DFT results

SevenNet-0 (machine-learned potential) gives VSr3PO8 (space group #160) (remark: without LO-TO splitting) an ω_max(Γ) of 992 cm-1. PBEsol gives InKSe (space group #63) (on the lattice of KAuSe) (remark: without LO-TO splitting) an ω_max(Γ) of 221 cm-1. HSE06 predicts that CdAs2 (space group I4122) (-1.5% uniaxial strain along [110]) (remark: without LO-TO splitting) has an ω_max(Γ) of 266 cm-1. PBEsol predicts that Zn2RbCsAs2 (space group #164) (remark: without LO-TO splitting) has an ω_max(Γ) of 235 cm-1. r²SCAN gives KGeO6I (space group #149) (+2.4% uniaxial strain along [1-100]) (remark: without LO-TO splitting) an ω_max(Γ) of 717 cm-1. HSE06 predicts that SnAg7 (space group #225) (+1% biaxial strain in the (111) plane) (remark: without LO-TO splitting) has an ω_max(Γ) of 157 cm-1. PET-MAD-S 1.6 (machine-learned potential) gives AlGa2NSb2 (space group #44) (remark: without LO-TO splitting) an ω_max(Γ) of 537 cm-1. rev-vdW-DF2 predicts that tantalum disulphide (TaS2) (space group #166) (+6.75% shear strain between [11-20] and [1-100]) (remark: without LO-TO splitting) has an ω_max(Γ) of 374 cm-1. Measurements on unstrained TaS2 (2H, P63/mmc) find a highest zone-centre phonon of 400 cm⁻¹ (Raman spectroscopy). EAM (force field) gives PdNiPt8 (space group #83) (+1.6% biaxial strain in the (001) plane) (remark: without LO-TO splitting) an ω_max(Γ) of 192 cm-1. N12 gives BaCa2S3 (space group Immm) (remark: without LO-TO splitting) an ω_max(Γ) of 251 cm-1. PET-OMat-S (machine-learned potential) gives Ti4CN3 (space group #47) (remark: without LO-TO splitting) an ω_max(Γ) of 654 cm-1. GFN1-xTB (tight binding) gives 1T-platinum disulphide (+3% biaxial strain in the (10-10) plane) (remark: without LO-TO splitting) an ω_max(Γ) of 323 cm-1. Experiment gives PtS2 (P-3m1) a highest zone-centre phonon of 343 cm⁻¹ (film, Raman). HSE06 predicts that Sc2ZrIn (space group P4/mmm) (+1% biaxial strain in the (001) plane) (remark: without LO-TO splitting) has an ω_max(Γ) of 216 cm-1. PET-OMAD-S (machine-learned potential) predicts that Ca2HgNAs (space group P4/mmm) (on the lattice of Ca2HgNSb) (remark: without LO-TO splitting) has an ω_max(Γ) of 468 cm-1. PBEsol predicts that Bi2BaO4 (space group #12) (remark: without LO-TO splitting) has an ω_max(Γ) of 485 cm-1. MACE-MPA-0 (machine-learned potential) gives Nb2Ni (space group I4/mcm) (+0.8% biaxial strain in the (100) plane) (remark: without LO-TO splitting) an ω_max(Γ) of 244 cm-1. PBEsol gives CuIr3Y2 (space group #166) (remark: without LO-TO splitting) an ω_max(Γ) of 275 cm-1. r²SCAN gives RhMgF6 (space group #148) (remark: without LO-TO splitting) an ω_max(Γ) of 630 cm-1. MACE-MPA-0 (machine-learned potential) gives AgAuNiSr (space group #160) (remark: without LO-TO splitting) an ω_max(Γ) of 178 cm-1. r²SCAN gives Na3PSe3S (space group R3m) (remark: without LO-TO splitting) an ω_max(Γ) of 529 cm-1. HSE06 predicts that Ag2Cu3Pt (space group #164) (on the lattice of NiCu3Ag2) (remark: without LO-TO splitting) has an ω_max(Γ) of 238 cm-1. r²SCAN predicts that In4N3P (space group #156) (remark: without LO-TO splitting) has an ω_max(Γ) of 553 cm-1. HSE06 gives Au4Hf (space group #87) (+1% uniaxial strain along [001]) (remark: without LO-TO splitting) an ω_max(Γ) of 139 cm-1. PBEsol predicts that In5P4Sb (space group Imm2) (remark: without LO-TO splitting) has an ω_max(Γ) of 327 cm-1. LDA predicts that Ga3InP2Sb2 (space group #160) (remark: without LO-TO splitting) has an ω_max(Γ) of 361 cm-1. r²SCAN predicts that Cs2H2FCl3 (space group #42) (-2.4% uniaxial strain along [100]) (remark: without LO-TO splitting) has an ω_max(Γ) of 2828 cm-1. r²SCAN predicts that BiMg4PN6 (space group #8) (remark: without LO-TO splitting) has an ω_max(Γ) of 917 cm-1. r²SCAN gives zirconium monotelluride (ZrTe) (space group #187) (+0.8% biaxial strain in the (10-10) plane) (remark: without LO-TO splitting) an ω_max(Γ) of 200 cm-1. SevenNet-l3i5 (machine-learned potential) predicts that SnPb3S4 (space group #12) (-0.75% biaxial strain in the (001) plane) (remark: without LO-TO splitting) has an ω_max(Γ) of 236 cm-1. LDA predicts that B2 CoGa (space group Pm-3m) (at 6 GPa) (remark: without LO-TO splitting) has an ω_max(Γ) of 264 cm-1. PBEsol gives Cu2SiTe3 (space group #44) (remark: without LO-TO splitting) an ω_max(Γ) of 344 cm-1. PBEsol gives BaHBrCl (space group Pm) (+1% biaxial strain in the (001) plane, other dimensions held) (remark: without LO-TO splitting) an ω_max(Γ) of 4121 cm-1.